Calculated properties

- Bi2Te3 (space group R-3m): PET-OMat-S+D3(BJ) (machine-learned potential) V/N 34 Å³ per atom; vs observed: volume = 33.95 Å³/atom (diffraction)
- Ba2ZrTiO6 (space group P4/mmm), at 16 GPa: rigid-ion Morse (force field) V/N 13 Å³ per atom
- body-centered cubic niobium metal, at 8 GPa: r2SCAN meta-GGA V/N 17 Å³ per atom; vs observed: Nb (Im-3m) at ambient pressure: volume = 17.98 Å³/atom (diffraction)
- TaS2 (space group R-3m), -1.5% biaxial strain in the (0001) plane: vdW-DF-C09 V/N 18 Å³ per atom; vs observed: unstrained TaS2 (Fmm2): volume = 35.06 Å³/atom (diffraction)
- Hf3Zr3N4 (space group C2/m): DFT (PBE) V/N 14 Å³ per atom
- TaNbO4 (space group P-421m): DFT (PBE) V/N 12 Å³ per atom
- PtNiGeSi (space group P21/m), -1.5% uniaxial strain along [010]: DFT (PBEsol) V/N 14 Å³ per atom
- FePtPdNi (space group Pmmm): PET-OMat-S (machine-learned potential) V/N 14 Å³ per atom